Task: estimate the LAK result for monoclinic CoPd2IrGe8 [C2] (under an applied pressure of 9 GPa).
Answer: density of states within about 0.4 eV of the Fermi level 0.247 states/eV per atom

Q: What does SOGGA give for tetragonal ScTiHf2Pd12 [I4/mmm] (under uniaxial strain of -1.5% in the [100] direction, other dimensions fixed)?
A: The density of states within about 0.4 eV of the Fermi level is 0.192 states/eV per atom, the energy relative to the unstrained cell is 3.995 meV/atom and the uniaxial stress, positive in tension is -5.722 GPa.

Task: estimate the r2SCAN+rVV10 result for orthorhombic Os3O6Br5Cl [Fmm2] (under uniaxial strain of +2% in the [100] direction).
Answer: density of states within about 0.4 eV of the Fermi level 0.665 states/eV per atom

Task: estimate the WC result for hexagonal Hf4InC3 [P6_3/mmc].
Answer: density of states within about 0.4 eV of the Fermi level 0.215 states/eV per atom

Task: estimate the DFT (r2SCAN) result for tetragonal ScMn2Ga5 [I4/mmm] (spin-unpolarized).
Answer: density of states within about 0.4 eV of the Fermi level 1.009 states/eV per atom

Task: estimate the r2SCAN+SOC result for trigonal TaNb7N4 [P3m1].
Answer: density of states within about 0.4 eV of the Fermi level 0.434 states/eV per atom

Q: What does MS1 give for tetragonal UPd2Si2 [I4/mmm] ((001) plane strained biaxially by +1.2%)?
A: The density of states within about 0.4 eV of the Fermi level is 1.377 states/eV per atom, the largest spin moment on one atom is 2.095 μB, the energy relative to the unstrained cell is 3.080 meV/atom and the mean in-plane stress, positive in tension is 2.198 GPa.
Experimentally, UPd2Si2 (I4/mmm) has an ordered moment of 2.2 μB (for U, give or take 0.1, at 5 K, by neutron diffraction, on a single crystal).

Task: estimate the hybrid DFT (HSE06) result for orthorhombic FeIrN4 [P2_12_12].
Answer: density of states within about 0.4 eV of the Fermi level 0.144 states/eV per atom

Task: estimate the LDA+SOC result for monoclinic TaNb2Ni2Al7 [Cm] (under an applied pressure of 16 GPa).
Answer: density of states within about 0.4 eV of the Fermi level 0.556 states/eV per atom

Task: estimate the r2SCAN-L result for orthorhombic Cu5AuAg2In6Sn2 [Fmm2] (remark: doubtful).
Answer: density of states within about 0.4 eV of the Fermi level 0.309 states/eV per atom

Q: What does DFT (r2SCAN) give for MgYPd4SnPb [C2/m] (at 10 GPa)?
A: The density of states within about 0.4 eV of the Fermi level is 0.385 states/eV per atom.

Q: What does DFT (LDA) give for LiNbIrAl [P-42m] (-0.8% biaxial strain in the (100) plane)?
A: The density of states within about 0.4 eV of the Fermi level is 0.256 states/eV per atom.

Task: estimate the DFT (PBEsol) result for Ti2Co3NiAl10 [Amm2] (+0.8% uniaxial strain along [010]).
Answer: density of states within about 0.4 eV of the Fermi level 0.467 states/eV per atom, energy relative to the unstrained cell 0.684 meV/atom and uniaxial stress, positive in tension 1.861 GPa

Task: estimate the DFT (LDA) result for monoclinic Sc5NbRu8In2 [P2/m].
Answer: density of states within about 0.4 eV of the Fermi level 0.801 states/eV per atom

Task: estimate the TASK result for zeta phase FeZn13.
Answer: density of states within about 0.4 eV of the Fermi level 0.248 states/eV per atom

Q: What does PBEsol+SOC give for rhombohedral NpNi2 [R-3m]?
A: The density of states within about 0.4 eV of the Fermi level is 1.912 states/eV per atom, the largest spin moment on one atom is 2.830 μB and the largest orbital moment on one atom, in size is 2.019 μB.

Task: estimate the DFT (r2SCAN) result for tetragonal MnPtCu2 [I4/mmm] (all spins aligned parallel).
Answer: density of states within about 0.4 eV of the Fermi level 0.345 states/eV per atom, spin polarisation near the Fermi level -16.03 % and largest spin moment on one atom 4.000 μB

Q: What does DFT (PBEsol) give for rhombohedral In5BAlP7 [R3m]?
A: The density of states within about 0.4 eV of the Fermi level is 0.051 states/eV per atom.

Q: What does DFT (PBEsol) give for monoclinic Ti4NbMo3Fe4 [P2/m] (under an applied pressure of 8 GPa)?
A: The density of states within about 0.4 eV of the Fermi level is 1.060 states/eV per atom.

Task: estimate the DFT (r2SCAN) result for trigonal Ti3VC2P2 [P-3m1] (under uniaxial strain of +3.6% in the [0001] direction, other dimensions fixed).
Answer: density of states within about 0.4 eV of the Fermi level 0.455 states/eV per atom, energy relative to the unstrained cell 18.20 meV/atom and uniaxial stress, positive in tension 12.81 GPa

Task: estimate the TASK result for rhombohedral B4Al3NAs6 [R3m].
Answer: density of states within about 0.4 eV of the Fermi level 0.056 states/eV per atom

Q: What does DFT (r2SCAN) give for cubic CuSbAs [P2_13] (under an applied pressure of 1 GPa)?
A: The density of states within about 0.4 eV of the Fermi level is 0.404 states/eV per atom.

Task: estimate the DFT (r2SCAN) result for rhombohedral CoPtAl2 [R3].
Answer: density of states within about 0.4 eV of the Fermi level 0.605 states/eV per atom

Q: What does DFT (LDA) give for rhombohedral RuCo2Ni2Si10 [R3m]?
A: The density of states within about 0.4 eV of the Fermi level is 0.263 states/eV per atom.